DFT results

| Crystal | Symmetry | System | observed | Functional | Remark | Result |
|---|---|---|---|---|---|---|
| perovskite KNiF$_3$ | Pm-3m, cubic | under biaxial strain of -0.75% in the (001) plane | - | r2SCAN meta-GGA | doubtful | hole conductivity effective mass (directional harmonic mean) 7.773 m0 |
| W4SeTe7 | Pm | +0.8% uniaxial strain along [100] | - | DFT-LDA | - | hole conductivity effective mass (directional harmonic mean) 1.238 m0 |
| Mg$_4$Te$_2$I$_3$Br | Cm, monoclinic | - | - | r2SCAN+D3(BJ)-ATM | - | hole conductivity effective mass (directional harmonic mean) 0.500 m0 |
| Mg2AgF5 | Cmcm | - | - | r2SCAN meta-GGA | doubtful | hole conductivity effective mass (directional harmonic mean) 4.116 m0 |
| Cd$_3$MgSe$_4$ | R3m, rhombohedral | - | - | GGA-PBEsol | - | hole conductivity effective mass (directional harmonic mean) 0.221 m0; polycrystalline shear modulus in the Voigt-Reuss-Hill approximation 15.26 GPa; aggregate Young's modulus Y (VRH) 41.61 GPa; elastic stiffness coefficient c$_{11}$ 76.32 GPa; elastic stiffness coefficient c$_{12}$ 40.75 GPa |
| C9H6FNO3Se | P-1 | - | - | r2SCAN+D3(BJ)-ATM | doubtful | hole conductivity effective mass (directional harmonic mean) 3.455 m0 |
| Bi$_2$O$_2$Se | I4/mmm, tetragonal | -0.8% uniaxial strain parallel to [100] | unstrained Bi2O2Se (I4/mmm): hole mass = 0.3 m_e (single crystal, transverse, ARPES) | r2SCAN meta-GGA | - | hole conductivity effective mass (directional harmonic mean) 0.508 m0; elastic strain energy 0.527 meV/atom; σ$_{uniaxial}$ (tensile > 0) -1.030 GPa |
| K$_4$CuAgSbBi | Cm, monoclinic | +1% uniaxial strain parallel to [001] | - | r2SCAN meta-GGA | - | hole conductivity effective mass (directional harmonic mean) 1.368 m0; elastic strain energy 0.162 meV/atom; σ$_{uniaxial}$ (tensile > 0) 0.184 GPa |